Calculated properties

We ran SevenNet-l3i5 (machine-learned potential) on NbMnCoIn [F-43m, #216] and found that its isotropic shear modulus μ (Hill approximation) is 26.33 GPa, its E_Hill is 74.47 GPa, its elastic constant C11 is 170.2 GPa, its elastic constant C12 is 131.1 GPa, its elastic constant C44 is 32.13 GPa and its Poisson's ratio (Hill) is 0.414.

When zinc-blende aluminum arsenide [F-43m, #216] is calculated with PBE, the isotropic shear modulus μ (Hill approximation) is 39.64 GPa, the E_Hill is 99.43 GPa and the energy difference ΔE with respect to the P63/mmc phase is -243.2 meV per atom. When it is measured, the shear modulus is 44 GPa and the Young's modulus is 116 GPa.

When Mg3SSeTe [P3m1, #156] is calculated with PET-OMat-S+D3(BJ) (machine-learned potential), the isotropic shear modulus μ (Hill approximation) is 12.83 GPa, the E_Hill is 35.22 GPa, the elastic constant C11 is 65.35 GPa, the elastic constant C12 is 39.00 GPa, the elastic constant C13 is 35.14 GPa and the elastic constant C33 is 65.58 GPa.

When RuAl2 [Fddd, #70] is calculated with PBEsol, the isotropic shear modulus μ (Hill approximation) is 109.9 GPa, the E_Hill is 273.7 GPa, the Poisson's ratio (Hill) is 0.246, the speed of sound (longitudinal, polycrystalline) is 7.215 km s⁻¹, the transverse wave speed cT in a polycrystalline solid is 4.188 km s⁻¹ and the elastic Debye temperature θD is 578.2 K. When it is measured, the Debye temperature is 520 K (orthorhombic TiSi2 type, ceramic, from elastic constants, ultrasonic pulse echo).

When Li7SbO6 [R3, #146] is calculated with PBEsol, the isotropic shear modulus μ (Hill approximation) is 57.25 GPa, the E_Hill is 142.5 GPa, the elastic constant C11 is 158.7 GPa, the elastic constant C12 is 57.66 GPa and the elastic constant C13 is 59.02 GPa.

We ran PBE on RbH [Fm-3m] (on the lattice of KH) and found that its isotropic shear modulus μ (Hill approximation) is 11.27 GPa, its E_Hill is 28.90 GPa, its elastic constant C11 is 49.84 GPa, its elastic constant C12 is 8.18 GPa and its elastic constant C44 is 7.28 GPa.

When Ga2NP [P3m1, #156] is calculated with PBEsol, the isotropic shear modulus μ (Hill approximation) is 56.53 GPa, the E_Hill is 145.1 GPa, the elastic constant C11 is 179.4 GPa, the elastic constant C12 is 80.17 GPa, the elastic constant C13 is 59.62 GPa and the elastic constant C33 is 253.9 GPa.

We ran SevenNet-l3i5 (machine-learned potential) on alpha-iron and found that its isotropic shear modulus μ (Hill approximation) is 56.68 GPa, its E_Hill is 143.7 GPa, its elastic constant C11 is 134.7 GPa, its elastic constant C12 is 87.28 GPa, its elastic constant C44 is 100.2 GPa and its Poisson's ratio (Hill) is 0.268. When it is measured, the shear modulus is 81.6 GPa (293 K), the Young's modulus is 197 GPa (298 K), the C11 is 228 GPa (single crystal, 298 K, adiabatic), the C12 is 141 GPa (α, single crystal), the C44 is 116 GPa (bcc, 250 K) and the Poisson's ratio is 0.28 (α, bcc).